Simulation summary

Calculations on Fe (space group Fm-3m) with PBE (remark: doubtful) yield a density of states within about 0.2 eV of the Fermi level of 1.601 states/eV per atom, a mean Fermi velocity of 3.768 10⁵ m/s and a largest spin moment on one atom of 0.005 μB. In experiments on Fe (fcc, Fm-3m), the ordered moment is 0.7 μB (for Fe, metastable fcc phase).
With LDA, we obtain for an isolated sheet of Sn₂SSe₃ (space group Cm) (2 layers) (remark: doubtful) an electron affinity of 5.50 eV.
Calculations on the (010) surface of TiMo2 (space group P21/m) (6.6 Å film) with PBE yield a calculated band gap of 0.00 eV.
With LDA, we obtain for a neutral cadmium self-interstitial in cubic RbCdF₃ (space group Pm-3m) (40-atom cell, from the pure elements) (remark: doubtful: it includes the strain energy of another functional's geometry) a defect formation energy of 2.37 eV.
With r²SCAN0, we obtain for CoCl2 (space group C2/m) a calculated widest gap near the Fermi level of 5.586 eV, a calculated gap between filled and empty levels of 5.586 eV and a largest spin moment on one atom of 2.728 μB. Experimentally, CoCl2 (R-3m) has an optical gap of 3.35 eV (single crystal, charge-transfer absorption edge). Experimentally, CoCl2 (rhombohedral, R-3m) has an ordered moment of 3.1 μB (for Co, neutron diffraction).
Calculations on the (010) facet of iridarsenite (IrAs₂) (6.1 Å film) with PBE yield an ionization energy of 4.99 eV.
Calculations on the (111) facet of L12 MnPt₃ (space group Pm-3m) (8.9 Å film) with LDA yield a density of states within about 0.2 eV of the Fermi level of 1.114 states/eV per atom, a spin polarisation near the Fermi level of 14.36 % and a largest spin moment on one atom of 3.660 μB.
Calculations on the (110) facet of TiWSi₄ (space group F222) (6.1 Å film) with optB88-vdW yield a density of states within about 0.2 eV of the Fermi level of 0.624 states/eV per atom.
With LDA, we obtain for GaAlO₃ (space group R3) a calculated widest gap near the Fermi level of 3.792 eV and a calculated gap between filled and empty levels of 3.792 eV. Measurements on GaAlO3 (alloy, R-3c) find a band gap of 6.45 eV (film, XPS energy-loss onset).
With MACE-MPA-0 (machine-learned potential), we obtain for a neutral aluminum antisite on the iridium site in CsCl-type AlIr (32-atom cell, Ir-rich) a defect formation energy of 4.36 eV.
Calculations on tetradymite-type Sb₂SeTe₂ with r²SCAN+rVV10 yield a calculated gap between filled and empty levels of 0.169 eV.
With PBEsol, we obtain for AlGaP2 (space group Cm) (remark: doubtful) a mean electron mass of 0.35 m_e.